| Formula | Space group | System | experimental value | Theory | Result |
|---|---|---|---|---|---|
| intermetallic FePtLiNi | Pmmm | - | - | r2SCAN meta-GGA | mean density of states in a window of roughly ±0.2 eV centred on E_F 0.556 states/eV per atom; average band velocity magnitude at E_F 4.458 10⁵ m/s; spin polarization near the Fermi level -53.73 %; largest atomic spin magnetic moment 3.268 μB |
| O3-type sodium thiochromite | R-3m | (0001) biaxial strain, ε = -1% | unstrained NaCrS2 (R-3m): volume 17.67 Å³/atom (4 K, diffraction) | MACE-MPA-0 (machine-learned potential) | mean atomic volume 18 A^3/atom |
| spinel LiTi2O4 | Fd-3m | +1.5% biaxial strain in the (001) plane | unstrained LiTi2O4 (Fd-3m): volume 10.55 Å³/atom (diffraction) | GFN1-xTB (tight binding) | mean atomic volume 8 A^3/atom |
| lutetium scandium tantalum oxide LuScTa2O8 | I-4 | - | - | DFT (PBE) | crystallographic density D_x 8.462 g/cm³; average nearest-neighbour interatomic distance 1.958 Å; cell parameter a 5.101 Å; cell length c 10.71 Å; mean distance between the lutetium site and the 8 closest atoms 2.299 Å |